Simulation summary

| Compound | Space group | Case | Method | Remark | Result | expt. |
|---|---|---|---|---|---|---|
| trigonal GaB$_{2}$P$_{3}$ | P3m1 | - | SevenNet-0 (machine-learned potential) | - | K$_{0}$ 119 GPa | - |
| InSbS4 | P2/m | -0.5% uniaxial strain along [010] | HSE06+D3 | - | lowest zone-centre optic mode frequency (negative when imaginary) 73.07 1/cm | - |
| CsNaCdTe2 | I-4m2 | - | PET-OMAD-S (machine-learned potential) | - | E$_{form}$ -0.80 eV per atom | - |
| tetragonal Sr$_{4}$GeSe$_{5}$ | I4 | - | DFT (PBEsol) | - | elastic modulus C$_{13}$ 13.22 GPa; elastic modulus C$_{33}$ 99.35 GPa; elastic modulus C$_{44}$ 17.02 GPa; ν$_{VRH}$ 0.250; polycrystalline P-wave velocity 4.087 km s⁻¹; v$_{t}$ (polycrystal) 2.360 km s⁻¹ | - |
| hexagonal Ti$_{4}$ZnInN$_{2}$ | P$\bar{6}$m2 | -3% uniaxial strain along [1-100] | hybrid DFT (HSE06) | without LO-TO splitting | highest-frequency Γ mode without LO–TO splitting 641 1/cm | - |
| rhombohedral ordered Ba$_{0.5}$Sr$_{0.5}$Te | R$\bar{3}$m | +3% uniaxial strain along [11-20] | DFT (r2SCAN) | - | lowest zone-centre optic mode frequency (negative when imaginary) 75.47 1/cm; relative permittivity ε$_{r}$ (electronic contribution, averaged over directions) 5.314; n$_{avg}$ (long-wavelength limit, mean over directions) 2.305 | - |
| hexagonal CuSn | P6/mmm | - | DFT (PBEsol) | - | density of electronic states g(E) within roughly 0.2 eV on either side of the Fermi level 0.395 states/eV per atom | - |
| SrScAgS3 | Cmcm | - | MS0 | - | E$_{form}$ -1.63 eV per atom | - |
| tetragonal MgNbGa$_{2}$ | P4/mmm | - | DFT (r2SCAN) | - | V/N 16.5 Å3/atom | - |
| tetragonal Ga$_{2}$PN | P4/mmm | -2.4% biaxial strain in the (001) plane | DFT (r2SCAN) | - | density of electronic states g(E) within roughly 0.2 eV on either side of the Fermi level 0.337 states/eV per atom; avg. Fermi velocity v$_{F}$ 5.777 10⁵ m/s; elastic strain energy 14.28 meV per atom; average in-plane stress (σ$_{xx}$ + σ$_{yy}$)/2 (tensile > 0) -7.395 GPa | - |
| CsPbInCl6 | P312 | -2.4% uniaxial strain along [11-20], other dimensions held | DFT (r2SCAN) | - | lowest zone-centre optic mode frequency (negative when imaginary) -30.43 1/cm | - |
| tetragonal SrAuZnGa$_{2}$ | I$\bar{4}$m2 | - | DFT (r2SCAN) | - | ρ$_{0λ}$ along c 12.96 10⁻¹⁶ Ω m² | - |
| orthorhombic K$_{2}$GeAs$_{2}$ | Ibam | - | PBEsol+D3(BJ) | - | V/N 28.6 Å3/atom | volume = 30.58 Å³/atom (diffraction) |
| rhombohedral CaSnSe$_{2}$ | R$\bar{3}$m | - | DFT (PBEsol) | - | directionally averaged hole effective mass (harmonic mean) 0.246 mₑ | - |
| rhombohedral AlGa$_{2}$B$_{6}$ | R$\bar{3}$m | - | hybrid DFT (HSE06) | doubtful | maximum phonon frequency at Γ (simulation cell) 954.6 1/cm | - |
| monoclinic ordered Sn$_{0.75}$Ge$_{0.25}$Se | Pm | -1.5% uniaxial strain along [010] | rVV10 | - | lowest zone-centre optic mode frequency (negative when imaginary) 26.24 1/cm | - |
| monoclinic CaZn$_{4}$O$_{5}$ | C2/m | - | DFT (r2SCAN) | - | E$_{form}$ -1.84 eV per atom | - |
| ZrTiGe | I4/mmm | - | DFT (r2SCAN) | - | basal-plane ρ$_{e}$-ph at 300 K 39.98 uOhm cm; phonon-limited electrical resistivity ρ$_{c}$ at 300 K 52.87 uOhm cm; electron-phonon coupling strength λ 0.573; electron mean free path at 300 K 3.236 nm | - |
| MgO | Fm-3m | +1.5% shear strain between [001] and [110] | M11-L | - | theoretical direct band gap 5.584 eV | unstrained MgO (magnesia, Fm-3m): band gap = 7.8 eV |
| AlIn3S2Se4 | Cm | - | DFT (PBEsol) | - | E$_{form}$ -0.57 eV per atom | - |
| tetragonal FeAsO$_{4}$ | I4$_{1}$md | - | DFT (PBEsol) | - | density of electronic states g(E) within roughly 0.4 eV on either side of the Fermi level 0.253 states/eV per atom; spin polarization near the Fermi level -68.80 %; Hill-averaged shear modulus G$_{H}$ 129.3 GPa; modulus of elasticity (Hill average) 328.4 GPa; elastic modulus C$_{11}$ 504.2 GPa; elastic modulus C$_{12}$ 12.24 GPa | - |
| orthorhombic MgSiPAs | I2$_{1}$2$_{1}$2$_{1}$ | - | DFT (PBEsol) | - | lowest zone-centre optic mode frequency (negative when imaginary) 90.26 1/cm | - |
| tetragonal BeZn$_{4}$S$_{5}$ | I$\bar{4}$m2 | - | r2SCAN+rVV10 | - | theoretical band gap 3.10 eV | - |
| rhombohedral Ga$_{7}$Sb$_{5}$As$_{2}$ | R3m | at 1 GPa | PET-OMAD-S+D3(BJ) (machine-learned potential) | - | lowest zone-centre optic mode frequency (negative when imaginary) 24.59 1/cm | - |
| rhombohedral Pb$_{3}$SnTe$_{4}$ | R$\bar{3}$m | - | DFT (PBEsol) | doubtful | electron effective mass m* 0.12 mₑ | - |
| triclinic Sc$_{3}$CuO$_{6}$ | P$\bar{1}$ | +3% biaxial strain in the (010) plane | DFT-LDA | - | elastic strain energy 20.12 meV per atom; average in-plane stress (σ$_{xx}$ + σ$_{yy}$)/2 (tensile > 0) 9.888 GPa | - |
| monoclinic Lu$_{2}$Ge$_{2}$O$_{7}$ | C2/m | - | DFT (PBEsol) | - | E$_{form}$ -2.67 eV per atom | - |
| tetragonal ordered Ta$_{0.5}$Nb$_{0.5}$C | I4$_{1}$/amd | - | DFT (r2SCAN) | - | density of electronic states g(E) within roughly 0.2 eV on either side of the Fermi level 0.331 states/eV per atom | - |
| monoclinic Au$_{4}$PdIn | C2/m | - | PET-OMat-S (machine-learned potential) | - | V/N 18.1 Å3/atom | - |
| rhombohedral ZnAlPSe | R3m | - | hybrid DFT (HSE06) | - | theoretical direct band gap 3.138 eV | - |
| orthorhombic ordered Cd$_{0.2}$Hg$_{0.8}$Se | Imm2 | - | DFT (r2SCAN) | doubtful | average lattice thermal conductivity at 300 K 0.543 W/(m K); orientation-averaged phonon thermal conductivity at 300 K for isotopically pure material 0.544 W/(m K) | - |
| InAuNiSn | P3m1 | -0.75% biaxial strain in the (11-20) plane | DFT (r2SCAN) | - | electron-phonon coupling strength λ 0.399; electron mean free path at 300 K 11.95 nm | - |